DFT results

According to DFT-PBE, NbHf2N3 in P-3m1 (uniaxially strained by +3% along [0001]) has a calculated bandgap energy of 0.00 eV.
At the HSE06@PBE level, NaLiAg2In4S8 in C2 (+1.5% biaxial strain in the (001) plane) shows a calculated bandgap energy of 2.18 eV.
According to DFT-PBE, V4O in Pm-3m (with the lattice vectors of V4N) has a calculated bandgap energy of 0.00 eV.
At the RPBE level, Al4NiRh2Mn in Cmmm shows a calculated bandgap energy of 0.00 eV.
According to TPSS, Pb2TiTaO6 in P4/mmm has a calculated bandgap energy of 0.00 eV.
At the DFT-PBEsol level, VW3S5Se3 in P3m1 (+1% (0001) biaxial strain) shows a calculated bandgap energy of 0.00 eV.
At the PW91 level, ordered Sr0.5Ca0.5ZrO3 in P4/mmm shows a calculated bandgap energy of 3.21 eV.
At the HSE06@PBE level, GeSiO4 in Cmmm (+1% uniaxial strain along [001]) shows a calculated bandgap energy of 4.79 eV.
At the RPBE+SOC level, Sn in Fm-3m (+2.4% uniaxial strain along [111]) shows a calculated bandgap energy of 0.00 eV. Measurements on unstrained Sn (α) find a band gap of 0.0 eV (300 K, direct).
At the HSE06@PBE level, ordered Sn0.2Si0.8 in Cm (+1% biaxial strain in (010), no Poisson relaxation) (remark: doubtful: the k-points may have missed a band edge, or a crossing of bands) shows a calculated bandgap energy of 0.79 eV.
According to PBE+SOC, Zr2InC MAX phase in P63/mmc (-3% uniaxial strain along [0001]) has a calculated bandgap energy of 0.00 eV.
At the DFT-PBE level, α-Si3N4 in P31c shows a calculated bandgap energy of 4.61 eV. In experiments on it, the optical gap is 5.6 eV (powder, diffuse reflectance edge).
At the LAK level, BiNb2TaO10 in P-4 shows a calculated bandgap energy of 1.01 eV.
At the BLYP level, Rh2O3(II)-type In2O3 (+6.75% shear, axes [010] and [100]) shows a calculated bandgap energy of 0.69 eV. Experiment gives unstrained In2O3 (Ia-3) an optical gap of 3.7 eV (roughly, the onset of strong absorption, above a weak onset, at an unstated temperature).
At the DFT-PBE level, Ag2Cd in I4/mmm (+1.5% biaxial strain in the (001) plane) shows a calculated bandgap energy of 0.00 eV.
According to HSE06@PBE, Mg2CaAs2 in P-3m1 has a calculated bandgap energy of 1.94 eV.